When Cu3N (Pm-3m) is measured, the volume is 13.87 Å³/atom (diffraction). Within DFT (LDA), Cu3N in Pm-3m is found to have a volume of 13 Å³ per atom.
Within DFT-r2SCAN, CaCuO2 in Cmmm, no. 65 (P = 4 GPa) is found to have a volume of 11 Å³ per atom.
When unstrained SrGaSiH (P3m1) is measured, the volume is 19.00 Å³/atom (diffraction). Within PET-MAD-S 1.6+D3(BJ) (machine-learned potential), SrGaSiH in P3m1, no. 156 (+1.2% equibiaxial strain in (10-10)) is found to have a volume of 19 Å³ per atom.
Within DFT-PBEsol, PdNi2 in P-3m1, no. 164 (+1.5% equibiaxial strain in (0001)) is found to have a volume of 12 Å³ per atom.
Within rev-vdW-DF2, Bi3SbS2Te4 in R3m, no. 160 (-1.2% equibiaxial strain in (0001)) is found to have a volume of 31 Å³ per atom.
Within MACE-MPA-0 (machine-learned potential), Ta5V3N8 in Amm2, no. 38 is found to have a volume of 10 Å³ per atom.
C16H4F6P2Se2 in P-1, no. 2 was studied in HSE06+D3, where its volume equals 13 Å³ per atom.
Y3NbO7 in Cmcm, no. 63 (+1.6% equibiaxial strain in (001)) was studied in PET-OMAD-S (machine-learned potential), where its volume equals 13 Å³ per atom.
Within PET-MAD-S 1.6+D3(BJ) (machine-learned potential), Hf4TiS5Se5 in P3m1 (+2% biaxial strain in the (0001) plane) is found to have a volume of 24 Å³ per atom.
RuCo3Si8 in Cmmm, no. 65 (P = 4 GPa) was studied in GFN1-xTB (tight binding), where its volume equals 14 Å³ per atom.
As measured, unstrained NiMn (Pm-3m) has a volume of 13.23 Å³/atom (diffraction). Within MACE-MPA-0 (machine-learned potential), B2 NiMn in Pm-3m (+1% biaxial strain in the (001) plane) is found to have a volume of 13 Å³ per atom.
As measured, C8H16N2O8S2 (P-1) has a volume of 9.32 Å³/atom (295 K, diffraction). C8H16N2O8S2 in P-1, no. 2 was studied in HSE06+D3, where its volume equals 9 Å³ per atom.
Hf2S in P63/mmc (-2.4% uniaxial strain along [1-100]) was studied in DFT-PBEsol, where its volume equals 19 Å³ per atom.
Mn2MoN in R3m was studied in N12, where its volume equals 10 Å³ per atom.
Within SevenNet-l3i5 (machine-learned potential), BaSr2Ti3O9 in P-3m1, no. 164 (+2.4% equibiaxial strain in (0001)) is found to have a volume of 13 Å³ per atom.
Within DFT-HSE06, Rb2AuBr7 in I4/mmm, no. 139 is found to have a volume of 38 Å³ per atom.
Within DFT-r2SCAN, Ta6O in C2/m, no. 12 (P = 3 GPa) is found to have a volume of 16 Å³ per atom.
Sr4Pd8Bi3Sb in Fmm2, no. 42 was studied in HSEsol, where its volume equals 24 Å³ per atom.
Within DFT-PBEsol, CeNi2In in Fm-3m, no. 225 is found to have a volume of 17 Å³ per atom.
In2GaAs3 in C2/m, no. 12 was studied in DFT-PBEsol, where its volume equals 22 Å³ per atom.
Experimentally, TiC (Fm-3m) has a volume of 10.13 Å³/atom (diffraction). Within DFT (LDA), rock-salt titanium carbide in Fm-3m, no. 225 is found to have a volume of 10 Å³ per atom.
Within DFT-HSE06, Mg3S2Te in P-3m1, no. 164 is found to have a volume of 20 Å³ per atom.
Rb3Cs3Cd6AsP5 in P31m, no. 157 was studied in DFT-PBEsol, where its volume equals 31 Å³ per atom.
MoSbBi in C2/m, no. 12 was studied in r²SCAN+rVV10, where its volume equals 25 Å³ per atom.
Within SevenNet-l3i5 (machine-learned potential), PdGa6 in P4/mmm (remark: doubtful: it relaxed to a cell whose proportions differ from the given one's by over 8%) is found to have a volume of 19 Å³ per atom.
In experiments on C6N12O16 (P21/c) at ambient pressure, the volume is 12.14 Å³/atom (298 K, diffraction). Within HSE06+D3, C6N12O16 in P21/c, no. 14 (P = 3 GPa) is found to have a volume of 10 Å³ per atom.
SrNiGa6 in P4/mmm, no. 123 was studied in MACE-MPA-0 (machine-learned potential), where its volume equals 19 Å³ per atom.
Ca2GeSb2 in Cmc21 was studied in DFT-PBEsol, where its volume equals 28 Å³ per atom.
Within DFT-r2SCAN, Hf2ZrSiSe8 in P-42m, no. 111 is found to have a volume of 23 Å³ per atom.
Within rVV10, C10H6Cl2AuI4N2 in P-1, no. 2 (-1% equibiaxial strain in (001)) is found to have a volume of 17 Å³ per atom.
Within DFT-r2SCAN, UAl2 in Fd-3m (remark: doubtful) is found to have a volume of 19 Å³ per atom.
La5Cd2Sn in I4/mcm, no. 140 (-3.6% equibiaxial strain in (001)) was studied in DFT-HSE06, where its volume equals 33 Å³ per atom.